DFT results

[r2SCAN] Hf2Zr6AsP7 (#42), near configuration: density of states within about 0.4 eV of the Fermi level = 0.431 states/eV per atom
[HSE03] SbBO3 (P-1): theoretical smallest direct gap = 4.577 eV
[r2SCAN] FeB (#62): density of states within about 0.4 eV of the Fermi level = 0.600 states/eV per atom, spin polarisation near the Fermi level = -35.44 %, largest spin moment on one atom = 1.894 μB [expt.: ordered moment = 1.1 μB (for Fe, 4 K, magnetisation)]
[PBEsol] ZnMoO4 (#14), substitutional vanadium on the molybdenum site, site fraction 1/4: net spin moment of the cell = 1 μB, largest spin moment on one atom = 0.216 μB